Calculated properties

When MnGe2Cr2O6 (#58) is calculated with PBE+U, the lattice constant a is 5.257 Å, the lattice constant b is 5.811 Å and the lattice constant c is 9.250 Å. We ran r2SCAN meta-GGA on LiAuRe2O8 (#82) and found that its mean electron mass is 0.85 m_e. When an ultrathin sheet of vanadium(III) oxide bromide (biaxially strained in plane by +1%) is calculated with optB86b-vdW+U (remark: doubtful: the run may have ended in a false, metastable or unconverged electronic or spin state), the work function is 5.77 eV. When an ultrathin sheet of gallium monoselenide (biaxially strained in plane by +2.25%) is calculated with PBEsol+D3, the electron affinity is 4.12 eV. When vacancy-ordered double perovskite dicesium tin hexaiodide is calculated with DFT (PBE), the volume is 48.6 Å³/atom. In the lab, it shows a volume of 43.67 Å³/atom (293 K, diffraction). We ran Stillinger-Weber (force field) on ordered ZnS0.5Te0.5 (#160) and found that its elastic constant C44 is 28.08 GPa, its Poisson's ratio (Hill average) is 0.330, its longitudinal speed of sound in a polycrystal is 5.381 km/s, its transverse speed of sound in a polycrystal is 2.711 km/s and its elastic Debye temperature is 312.6 K. We ran CHGNet 0.3.0 (machine-learned potential) on TaNbS2F4 (#123) (uniaxial strain ∥ [100]: -3%, transverse dimensions constant) and found that its energy relative to the unstrained cell is 15.22 meV/atom and its uniaxial stress, positive in tension is -8.130 GPa. When Cs4HgNi3F12 (#166) is calculated with r2SCAN meta-GGA, the energy of formation is -2.52 eV/atom.